Simulation summary

Task: estimate the PET-MAD-S 1.6 (machine-learned potential) result for Ag3Bi2AsSe6 [P-3m1].
Answer: atomic volume 24 A^3/atom

Task: estimate the SevenNet-0 (machine-learned potential) result for tetragonal WP (tungsten phosphide) [I4₁md, no. 109] (+2% uniaxial strain along [100]).
Answer: atomic volume 15 A^3/atom
In the lab, unstrained WP (Pnma) shows a volume of 14.39 Å³/atom (diffraction).

Q: What does SCAN give for hexagonal close-packed metallic rhodium (at 4.5 GPa)?
A: The density of states N(E) averaged over approximately EF ± 0.2 eV is 1.554 states/eV per atom and the ⟨vF⟩ is 4.062 10⁵ m/s.

Task: estimate the PET-OMat-S (machine-learned potential) result for monoclinic OsP₈Ru₃ [C2/m, no. 12].
Answer: E_f -0.6 eV/atom

Q: What does DFT (LDA) give for orthorhombic MoO₆W [Pmm2, no. 25] (+2% biaxial strain in the (010) plane) (remark: doubtful: the gap is so narrow that the bands may be crossed or inverted)?
A: The calculated direct gap Eg,dir is 0.626 eV.

Q: What does rigid-ion Morse (force field) give for cassiterite (stannic oxide) (+2% biaxial strain in the (110) plane)?
A: The total energy per atom referenced to zero strain is 14.50 meV atom⁻¹ and the mean in-plane normal stress in the tension-positive convention is 9.301 GPa.

Task: estimate the r2SCAN+rVV10+SOC result for trigonal LaN₃Sc₂ [P3̄m1, no. 164] (remark: doubtful: the gap is so narrow that the bands may be crossed or inverted).
Answer: calculated direct gap Eg,dir 0.584 eV

Task: estimate the PET-MAD-S 1.6 (machine-learned potential) result for tetragonal AuGeHf [I4/mmm, no. 139].
Answer: atomic volume 18 A^3/atom

Q: What does MS2 give for orthorhombic N₃Ti₂Zr [Cmcm, no. 63]?
A: The density of states N(E) averaged over approximately EF ± 0.4 eV is 0.392 states/eV per atom.

Task: estimate the DFT-PBEsol result for orthorhombic BrP₂SrTa [Ima2, no. 46] (on the lattice of SrTaP2Cl).
Answer: average nearest-neighbor distance ⟨dNN⟩ 2.525 Å and ⟨d⟩ from the Br site to its 4 NNs 2.860 Å

Q: What does GFN1-xTB (tight binding) give for rhombohedral GeSi₇Sn₂ [R3m, no. 160] (-1.5% biaxial strain in the (0001) plane)?
A: The atomic volume is 24 A^3/atom.

Q: What does DFT-PBEsol give for AuIn3 [Pm-3n] (on the lattice of AuTl3)?
A: The density of states N(E) averaged over approximately EF ± 0.2 eV is 0.396 states/eV per atom.

Task: estimate the DFT-PBEsol result for orthorhombic HgS₂Se₂Zn₃ [Amm2, no. 38].
Answer: harmonic mean of the directional hole effective masses 0.184 m₀

Q: What does rev-vdW-DF2 give for trigonal S₅Se₃VW₃ [P3m1, no. 156] (+1% biaxial strain in the (0001) plane)?
A: The lattice strain Δd/d0 of the (0001) planes is -0.433 %.

Task: estimate the DFT-PBEsol result for an isolated sheet of As₂SeTe₂.
Answer: electron affinity 4.2 eV

Task: estimate the optB88-vdW result for an isolated sheet of PbSe (lead(II) selenide).
Answer: mean in-plane stiffness (2D Young's modulus) 19.55 N/m